Calculated properties

Compound & Symmetry & Theory & Remark & V/N [Å³/atom] & measured \\
\hline
NiCoIr2Al4 & C2/m & SevenNet-0 (machine-learned potential) & doubtful & 13 & - \\
chalcopyrite SnZnAs2 & I-42d & SOGGA11 & - & 25 & volume = 25.04 Å³/atom (diffraction) \\
AgRu5Y6 & Immm & PET-MAD-S 1.6 (machine-learned potential) & - & 20 & - \\
Zn2Sc & P63/mmc & PET-OMAD-S (machine-learned potential) & - & 16 & - \\
ordered MgSn0.5Ge0.5O3 & C2/m & SevenNet-0 (machine-learned potential) & - & 10 & - \\
InV2 & I4/mmm & PET-OMat-S (machine-learned potential) & - & 16 & - \\
Ni3Nb & P63/mmc & mBEEF & - & 12 & Ni3Nb (Pmmn): volume = 12.32 Å³/atom (diffraction) \\
ordered Mg1.5Cd0.5SnO4 & Pm & DFT (r2SCAN) & - & 12 & - \\